According to r2SCAN+U, CeO₇Pa₂ (No. 166) has a bulk modulus K of 203 GPa.
According to r2SCAN, G-phase Co₁₆Sc₆Si₇ has a maximum local magnetic moment of 1.23 μB, a magnetisation μ_0M of 0.00 T, a magnitude of the spin polarization at the Fermi level of 0.0 % and a min(E_non-FM) − E_FM of -17 meV per magnetic atom.
According to HSE06, BaSiZn (No. 194) has a V/N of 27.1 Å^3/atom. Measurements on it find a volume of 26.90 Å³/atom (diffraction).
At the PBE level, H₆Mg₂Sc (No. 139) shows a V/N of 9.0 Å^3/atom.
At the HSE06 level, beta-tin(II) selenide (No. 63) shows a theoretical lowest direct bandgap of 0.71 eV. In experiments on SnSe (orthorhombic (GeS-type, Pnma)), the smallest direct gap is 1.07 eV (single crystal, 20 K, photoreflectance).
According to r2SCAN, Mg2Au (Pnma) has a mass per unit volume of 7.16 g/cm^3, a formation energy with respect to competing phases of -22 meV/atom, an E_coh per atom of 2.80 eV per atom and a density of states at the Fermi level of 0.34 per eV per atom.
At the PBE level, double perovskite Ba₂CaMoO₆ shows a magnetization M of 0.00 μB/atom.
According to r2SCAN+rVV10, H₄O₂₀Si₉ (No. 82) has a V/N of 13.6 Å^3/atom.